First-principles data

PBEsol+D3(BJ) predicts that Rb2SeCl4IBr (#107) has a cell volume per atom of 28.3 Å3/atom.

optPBE-vdW gives Y3PdIn2Al3 intermetallic (#189) an average DOS within approximately ±0.2 eV of the Fermi level of 0.319 states/eV per atom.

r2SCAN+rVV10 gives IrAg7 intermetallic (#225) a formation energy per atom of 0.17 eV/atom.

PBEsol predicts that AlGa3PAsSb2 (Pm) has a K0 of 62 GPa.

rVV10 predicts that the zirconium tin selenide ZrSn3Se8 (#10) (in the VSn3Se8 lattice) (remark: without LO-TO splitting) has a highest optical phonon frequency at Γ of 234 1/cm.

PET-OMat-S (machine-learned potential) gives Rh2In3 (P-3m1) a Voigt–Reuss–Hill shear modulus of 42.99 GPa, an isotropic Young's modulus in the Voigt–Reuss–Hill (VRH) scheme of 113.8 GPa, a single-crystal elastic constant C11 of 162.4 GPa, a single-crystal elastic constant C12 of 79.01 GPa, a single-crystal elastic constant C13 of 73.58 GPa and a single-crystal elastic constant C33 of 190.1 GPa.

HSE06 gives LaW2Al4 intermetallic (#139) a lowest Γ-point phonon frequency excluding acoustic modes (imaginary reported as negative) of 97.23 1/cm.

HSEsol predicts that YPtAl intermetallic (#189) (remark: without LO-TO splitting) has a highest optical phonon frequency at Γ of 327 1/cm.

PBEsol predicts that TiSn3S7Se (#160) has a calculated Eg^dir of 0.392 eV.

r²SCAN predicts that BaAuZn2 intermetallic (#166) (in the BaPdZn2 lattice) (remark: without LO-TO splitting) has a highest optical phonon frequency at Γ of 176 1/cm.

PET-OMat-S (machine-learned potential) gives Mn2Al intermetallic (#140) (remark: not the ground state; without LO-TO splitting) a highest optical phonon frequency at Γ of 551 1/cm.

PET-MAD-S 1.6 (machine-learned potential) gives the cesium mercury selenide Cs2HgSe (#225) a K0 of 15 GPa.

PBEsol predicts that Sc3BPb (#221) has a cell volume per atom of 19.9 Å3/atom. In experiments on it, the volume is 19.75 Å³/atom (diffraction).

HSE06 gives the sodium scandium gallium sulfide Na2ScGaS4 (#82) a calculated electronic band gap of 3.85 eV.

DD-r2SCANH predicts that Al4SiGe3P4 (#8) (under biaxial strain of +2% in the (001) plane) has a calculated electronic band gap of 1.11 eV.

mBEEF predicts that SrGeV2O8 (C2/m) has a direction-averaged hole mass mh (harmonic mean) of 1.979 mₑ.

r²SCAN gives the yttrium scandium carbide YSc5C4 (#12) an avg. distance from Y to its 3 NNs of 2.521 Å and an avg. distance from Sc to its 3 NNs of 2.267 Å.

r²SCAN predicts that Hf2RuCu (P4/mmm) has an average DOS within approximately ±0.2 eV of the Fermi level of 0.652 states/eV per atom, a mean Fermi speed of 3.751 10⁵ m/s, a ħω_p (directional average) of 4.455 eV, a ħω_p,ab of 4.468 eV, an intraband plasma frequency ωp (E ∥ c) of 4.431 eV and a direction-averaged ρλ of 11.53 10⁻¹⁶ Ω m².

PBEsol predicts that Sr2Mn2OTe2F2 (#139) (ε_[110] = -1%, uniaxial) has a largest local spin magnetic moment μ_spin of 3.738 Bohr magnetons, a strain energy of 0.510 meV per atom and a σ (uniaxial, tension positive) of -0.831 GPa.

r²SCAN predicts that CN (#58) (under biaxial strain of +1% in the (010) plane) (remark: without LO-TO splitting) has a highest optical phonon frequency at Γ of 1329 1/cm. Experimentally, unstrained CN (Pbca) has a highest zone-centre phonon of 2340 cm⁻¹ (20 K, Raman spectroscopy).

PBEsol predicts that the manganese iron molybdenum oxide Mn2FeMoO6 (#146) (remark: doubtful) has an a-axis length of 4.937 Å, a cell parameter along the c axis of 14.20 Å, a ρ of 5.944 g/cm³ and a mean nearest-neighbour (NN) spacing of 1.962 Å. Experiment gives it a = 5.25, c = 13.835 Å (295 K).

PET-MAD-S 1.6 (machine-learned potential) predicts that indium(I) sulfide (#166) has a lowest Γ-point phonon frequency excluding acoustic modes (imaginary reported as negative) of 48.76 1/cm.

PBEsol gives the beryllium mercury sulfide Be4HgS5 (#160) (remark: doubtful) a static relative permittivity of 10.6.

r²SCAN predicts that fcc aluminum (under +1.12% shear between [001] and [110]) has a mean nearest-neighbour (NN) spacing of 2.813 Å, a shortest Al–neighbor distance in the first coordination shell of 2.813 Å and a distance from Al to its farthest first-shell neighbor of 2.836 Å.

rev-vdW-DF2 gives Pd2Ni4ZnCd5 intermetallic (#139) (remark: doubtful: it includes the strain energy of another functional's geometry) a mixing energy relative to PdNi2Zn3 and PdNi2Cd3 in the P4/mmm structure of 11.27 meV per atom.

HSE06 predicts that Ti2CuAl9 (P-3m1) has a calculated electronic band gap of 0.00 eV.

MACE-MPA-0 (machine-learned potential) predicts that HfAgSn intermetallic (#186) has a Voigt–Reuss–Hill shear modulus of 44.24 GPa, an isotropic Young's modulus in the Voigt–Reuss–Hill (VRH) scheme of 115.2 GPa, a single-crystal elastic constant C11 of 161.5 GPa, a single-crystal elastic constant C12 of 80.51 GPa, a single-crystal elastic constant C13 of 73.65 GPa and a single-crystal elastic constant C33 of 112.5 GPa.

r²SCAN predicts that BaZrCu intermetallic (#129) has a formation energy per atom of 0.12 eV/atom.

PET-MAD-S 1.6 (machine-learned potential) predicts that the strontium tin zinc antimonide SrSnZnSb2 (#36) has a Voigt–Reuss–Hill shear modulus of 21.64 GPa, an isotropic Young's modulus in the Voigt–Reuss–Hill (VRH) scheme of 54.78 GPa, a Hill-averaged Poisson ratio of 0.266, a polycrystalline longitudinal sound velocity of 3.405 km s⁻¹, a speed of sound (shear waves, polycrystal) of 1.924 km s⁻¹ and a ΘD (elastic) of 206.7 K.

PBEsol gives FeMn4Ni4 (I4/mmm) (remark: not the ground state; doubtful) a ρ of 9.092 g/cm³, a mean nearest-neighbour (NN) spacing of 2.391 Å, an a-axis length of 7.343 Å, a cell parameter along the c axis of 3.458 Å and an avg. distance from Mn to its 12 NNs of 2.432 Å.

PET-OMAD-S+D3(BJ) (machine-learned potential) gives wakefieldite (yttrium orthovanadate) a cell volume per atom of 12.9 Å3/atom. When YVO4 (I41/amd) is measured, the volume is 13.28 Å³/atom (diffraction).

PBEsol predicts that In2AlBAs4 (#38) (under biaxial strain of +1.5% in the (001) plane) (remark: without LO-TO splitting) has a highest optical phonon frequency at Γ of 520 1/cm.